Calculated properties

[DFT (r2SCAN)] Ge2IBr3, nanosheet (remark: doubtful: it includes the strain energy of another functional's geometry): E_mix (reference: GeI2 and GeBr2 sheets of the same type) = 2.684 meV atom⁻¹
[MACE-MPA-0+D3(BJ) (machine-learned potential)] MgZnSi2O6 (R3), Zn_Mg^{0}, 40 atoms per supercell, pure elements as reference: ΔEf = 3.23 eV
[PBE+D3(BJ)] alpha-quartz SiO2 (P3221), (0001) surface, 7.3 Å film: ionization potential (IP) = 8.47 eV [expt.: SiO2 (amorphous): ionisation energy = 9.4 eV]
[DFT (LDA)] CdZnGe2O6 (R3), Va_Ge^{0} (site 1 of 2), 40-atom supercell: total magnetic moment per cell = 3.999 μB, maximum site-projected spin moment = 0.426 μB
[PET-OMat-S (machine-learned potential)] Cu3Al (P4/mmm), Al_Cu^{0} (site 2 of 2), 32-atom supercell, Cu-rich conditions: ΔEf = 0.73 eV
[DFT-PBEsol] TaNb2N3 (Amm2), Hf_Ta, site fraction 1/5: near-Fermi-level density of states (DOS, window half-width ≈ 0.4 eV) = 0.232 states/eV per atom
[DFT (r2SCAN)] palladium(111) surface, 13.7 Å slab: near-Fermi-level density of states (DOS, window half-width ≈ 0.2 eV) = 2.153 states/eV per atom
[PET-OMat-S (machine-learned potential)] ScNbSi2 (Pmn21): E_form = -0.71 eV per atom
[SCAN] Sn3GeN2Br2, sheet: calculated electronic band gap = 0.91 eV
[hybrid DFT (HSE06)] Si3GeSn2 (Imm2), (100) surface, 6.2 Å film, hydrogen-capped: conduction band minimum below the vacuum level = 3.38 eV
[DFT-PBE] CaTi2O4 (Cmcm): E_form = -2.96 eV per atom
[HSE06@PBE] Si2N2O (Cmc21), (110) surface, 4.7 Å film: calculated electronic band gap = 4.78 eV
[DFT-PBEsol] HfIrSi2 (Pmn21) (remark: doubtful: it includes the strain energy of another functional's geometry): E_form = -0.70 eV per atom
[DFT (r2SCAN)] InGaO3 (Cm), Cu_i^{0}, 30 atoms per supercell, pure elements as reference: ΔEf = 2.76 eV
[DFT-PBEsol] cadmium(II) telluride(110) surface, 9.2 Å slab: surface energy γ = 0.27 J/m2
[DFT (LDA)] CoNiAl2(110) surface (P4/mmm), 8.2 Å slab: near-Fermi-level density of states (DOS, window half-width ≈ 0.2 eV) = 0.524 states/eV per atom, maximum site-projected spin moment = 0.000 μB
[DFT (r2SCAN)] GeSi2C2Sn(010) surface (Cm), 6.9 Å slab: ionization potential (IP) = 4.90 eV
[PBE+D3(BJ)] Ta2W2S7Se (P3m1), neutral Se-on-S antisite (site 7 of 7), 36-atom cell: near-Fermi-level density of states (DOS, window half-width ≈ 0.4 eV) = 0.325 states/eV per atom
[PET-MAD-S 1.6 (machine-learned potential)] indium(II) selenide(010) surface (Pnnm), 16.7 Å slab: surface energy γ = 0.78 J/m2
[PBE+D3(BJ)] Cd3Se2Te(10-10) surface (P63mc), 11.4 Å slab: ionization potential (IP) = 5.31 eV
[MACE-MPA-0 (machine-learned potential)] CoCu (P-6m2): compression modulus = 162 GPa
[DFT-PBE] B1 titanium monocarbide: atomic volume = 10.2 A^3/atom [expt.: volume = 10.13 Å³/atom (diffraction)]
[DFT-PBE] In2PN (P-4m2): length of lattice vector a = 3.894 Å, c = 5.494 Å
[LAK] BaNiO3-type barium titanium trisulfide (remark: doubtful: it includes the strain energy of another functional's geometry): E_form = -1.95 eV per atom